We ran LAK on InAuSb2 (P3m1) and found that its formation energy from the elements is -0.07 eV/atom.

When TiHfPb<sub>2</sub>O<sub>6</sub> (Pmm2) is calculated with DFT (PBE), the formation energy from the elements is -2.46 eV/atom.

We ran PET-OMat-S (machine-learned potential) on W2SSe3 (P-6m2) (remark: doubtful: it includes the strain energy of another functional's geometry) and found that its formation energy from the elements is -0.60 eV/atom.

We ran PBE+U on Eu7Co4InGe12 (P4/m) and found that its formation energy from the elements is -0.43 eV/atom.

We ran DFT (PBE) on TaMoCN (P3m1) and found that its formation energy from the elements is -0.44 eV/atom.

We ran DFT (PBEsol) on In<sub>3</sub>PAsSb (P3m1) and found that its formation energy from the elements is -0.12 eV/atom.

When In2AlNAs2 (Imm2) is calculated with r2SCAN+D3(BJ)-ATM+SOC (remark: doubtful: it includes the strain energy of another functional's geometry), the formation energy from the elements is -0.29 eV/atom.

When Bi<sub>2</sub>Sn<sub>2</sub>Ni<sub>3</sub> (Cm) is calculated with DFT-LDA (remark: doubtful: it includes the strain energy of another functional's geometry), the formation energy from the elements is -0.14 eV/atom.

When Ti<sub>4</sub>ScHf<sub>3</sub>Si<sub>8</sub> (Pm) is calculated with WC (remark: doubtful: it includes the strain energy of another functional's geometry), the formation energy from the elements is -0.85 eV/atom.

When AlGaInP<sub>3</sub> (P3m1) is calculated with PET-MAD-S 1.6+D3(BJ) (machine-learned potential), the formation energy from the elements is -0.50 eV/atom.

When KThCuS3 (Cmcm) is calculated with DFT (PBEsol), the formation energy from the elements is -1.50 eV/atom.

We ran r2SCAN+rVV10 on Mg<sub>2</sub>Li<sub>2</sub>NP (R3m) (remark: doubtful: it includes the strain energy of another functional's geometry) and found that its formation energy from the elements is -0.74 eV/atom.

We ran DFT-LDA on Ca<sub>2</sub>KCsAs<sub>2</sub> (Pmmm) and found that its formation energy from the elements is -0.68 eV/atom.

In the lab, TiCsCl3 (P63/mmc) shows a formation enthalpy of -245.7 kcal/mol. We ran DFT (PBE) on TiCsCl<sub>3</sub> (P6<sub>3</sub>/mmc) and found that its formation energy from the elements is -1.73 eV/atom.

We ran DFT (PBE) on Pb2TiNbO6 (P4/mmm) and found that its formation energy from the elements is -2.13 eV/atom.

When Au<sub>2</sub>InAlSb<sub>4</sub> (P222) is calculated with DFT-LDA (remark: doubtful: it includes the strain energy of another functional's geometry), the formation energy from the elements is 0.04 eV/atom.

In experiments on SiS2 (Ibam), the formation enthalpy is -250.6 kJ/mol, or -0.8658 eV/atom (298 K). When orthorhombic SiS<sub>2</sub> is calculated with PBE+D3(BJ), the formation energy from the elements is -0.74 eV/atom.

We ran DFT (PBE) on BaSrHf2O6 (Fm-3m) and found that its formation energy from the elements is -3.30 eV/atom.

We ran DFT-LDA on Ta4Co7Ge6 (Im-3m) (remark: doubtful: it includes the strain energy of another functional's geometry) and found that its formation energy from the elements is -0.39 eV/atom.

Measurements on PbTiO3 (P4mm) find a formation enthalpy of -1194 kJ/mol (298 K, Kubaschewski's thermochemical tables). We ran WC on cubic PbTiO3 (Pm-3m) and found that its formation energy from the elements is -2.49 eV/atom.

We ran SevenNet-l3i5 (machine-learned potential) on WCu (P4/mmm) and found that its formation energy from the elements is 0.45 eV/atom.

When NbTaC<sub>2</sub> (C2/m) is calculated with DFT (PBEsol), the formation energy from the elements is -0.67 eV/atom.

We ran DFT (PBEsol) on a nanosheet of TiHf<sub>3</sub>SSe<sub>7</sub> and found that its formation energy from the elements is -1.28 eV/atom.

When Ta<sub>2</sub>LiRbO<sub>6</sub> (R3m) is calculated with DFT (PBE) (remark: doubtful: it includes the strain energy of another functional's geometry), the formation energy from the elements is -2.55 eV/atom.

We ran PET-MAD-S 1.6 (machine-learned potential) on Al<sub>4</sub>CuTi (Cmme) and found that its formation energy from the elements is -0.06 eV/atom.

We ran MACE-MPA-0+D3(BJ) (machine-learned potential) on ScSb<sub>3</sub>STe<sub>5</sub> (R3m) and found that its formation energy from the elements is -0.43 eV/atom.

We ran DFT (PBE) on SnTiSrBaO<sub>6</sub> (I-4) (remark: doubtful: it includes the strain energy of another functional's geometry) and found that its formation energy from the elements is -2.58 eV/atom.

We ran PET-OMat-S (machine-learned potential) on Al2CdSe4 (Fd-3m) and found that its formation energy from the elements is -0.76 eV/atom.

Experiment gives CrSb (P63/mmc) a formation enthalpy of -5.999 kJ/mol, or -0.03109 eV/atom (powder, 298 K, high-temperature direct synthesis calorimetry). When NiAs-type CrSb (spins ferromagnetic) is calculated with DFT (PBE), the formation energy from the elements is 0.10 eV/atom.

We ran DFT (PBEsol) on TiTaNbCo9 (P4mm) and found that its formation energy from the elements is -0.26 eV/atom.

When Zr<sub>2</sub>MgCaP<sub>4</sub> (P4/mmm) is calculated with MACE-MPA-0 (machine-learned potential), the formation energy from the elements is -0.99 eV/atom.

When BiSb (P21/m) is calculated with DFT (PBEsol), the formation energy from the elements is 0.01 eV/atom.